First-principles data

## La2RhCu (P21/m)
r2SCAN results
bulk elastic modulus: 62 GPa

## pyrite-type PbO2
r2SCAN+rVV10 results
bulk elastic modulus: 167 GPa
measured: PbO2 (III): bulk modulus 223 GPa

## Ca3Pd4Si4 (#71)
r2SCAN results
bulk elastic modulus: 95 GPa

## Cd3Te2S (#44)
r2SCAN+rVV10 results
bulk elastic modulus: 48 GPa

## MnCoAl5 (P4/mmm)
r2SCAN results
bulk elastic modulus: 109 GPa

## Li3SrPd (#2)
r2SCAN results
bulk elastic modulus: 21 GPa

## Pm2RhSi3 (#191)
r2SCAN results
bulk elastic modulus: 108 GPa

## ThNiSn (F-43m)
r2SCAN+rVV10 results
bulk elastic modulus: 109 GPa

## Ca6Co3RuO12 (#155)
r2SCAN+U results
bulk elastic modulus: 142 GPa

## MnPtAl (#194)
r2SCAN results
bulk elastic modulus: 154 GPa

## PtVO4 (I41md)
r2SCAN results
bulk elastic modulus: 262 GPa

## TiCrC2 (#194)
PBEsol results
bulk elastic modulus: 315 GPa

## MgHgSeS (#160)
r2SCAN+rVV10 results
bulk elastic modulus: 55 GPa

## AlB2-type MnB2 (P6/mmm)
r2SCAN results
bulk elastic modulus: 196 GPa
measured: bulk modulus 169.9 GPa (powder, X-ray diffraction in a diamond anvil cell)

## Mn3As2 (#12)
r2SCAN results
bulk elastic modulus: 66 GPa

## Mn4As3 (#12)
r2SCAN results
bulk elastic modulus: 66 GPa